compound	symmetry	system	theory	remark	volume [Å³/atom]	observed
Li2HfMoO6	R3	under biaxial strain of +0.8% in the (0001) plane	PET-OMat-S (machine-learned potential)	-	11.7	-
ilmenite-type LiNbO3	R-3	-	GGA-PBE	-	11.7	volume 11.26 Å³/atom (diffraction)
GaAl5P6	Pmm2	-	r²SCAN	-	20.5	-
LaAlO3	C2/m	-	MACE-MPA-0 (machine-learned potential)	-	13.7	LaAlO3 (Pm-3m): volume 11.11 Å³/atom (diffraction)
Cu4In3Sn	Pmm2	+2% uniaxial strain along [100]	GGA-PBEsol	-	17.8	-
LiCuO	I4/mmm	-	PBE+D3(BJ)	-	11.1	volume 11.50 Å³/atom (diffraction)
fluorite IrO2	-	-	r²SCAN	-	10.0	IrO2 (P42/mnm): volume 10.68 Å³/atom (diffraction)
Au8S	F-43m	-	PET-OMAD-S (machine-learned potential)	-	18.9	-
HgGaSeTe	P4/mmm	-	r²SCAN	-	24.7	-
CaZrIr6Si4	P6/mmm	pressurized to 9 GPa	PET-OMAD-S (machine-learned potential)	-	15.1	-
NaYO2	R-3m	-	GGA-PBE	-	14.1	NaYO2 (C2/c): volume 13.62 Å³/atom (diffraction)
In3As2Sb	Imm2	-2% uniaxial strain along [100]	MACE-MPA-0 (machine-learned potential)	-	31.5	-
TeO2	P42/mnm	-	GGA-PBEsol	-	14.4	volume 14.50 Å³/atom (diffraction)
Mg2TiSiO6	R3	-	GGA-PBEsol	-	9.3	-
Mn3Fe3Sn2	P4mm	-	GGA-PBEsol	-	13.3	-
SrTiO3	Amm2	-	GGA-PBE	-	12.3	SrTiO3 (Pm-3m): volume 11.91 Å³/atom (diffraction)
SrAl2Si2	P-3m1	-	optB86b-vdW	-	22.5	-
Cs2SnBrClI4	I4mm	-1.5% biaxial strain in the (001) plane	r²SCAN	-	42.1	-
FeCl2	Pnn2	-	SevenNet-0 (machine-learned potential)	doubtful: it relaxed to a cell whose proportions differ from the given one's by over 8%	21.4	FeCl2 (R-3m): volume 21.91 Å³/atom (diffraction)
YNbO4	I-4m2	-	GGA-PBE	-	15.1	YNbO4 (C2/c): volume 12.36 Å³/atom (diffraction)
SrMnBi2	P4/nmm	-	GGA-PBEsol	-	28.4	SrMnBi2 (I4/mmm): volume 30.32 Å³/atom (diffraction)
HfSnO4	R-3m	-	GGA-PBE	-	11.3	-
GeF2	P2_12_12_1	-	PET-MAD-S 1.6 (machine-learned potential)	-	16.7	volume 16.73 Å³/atom (diffraction)
B2NAs	P-4m2	-	rVV10	-	9.9	-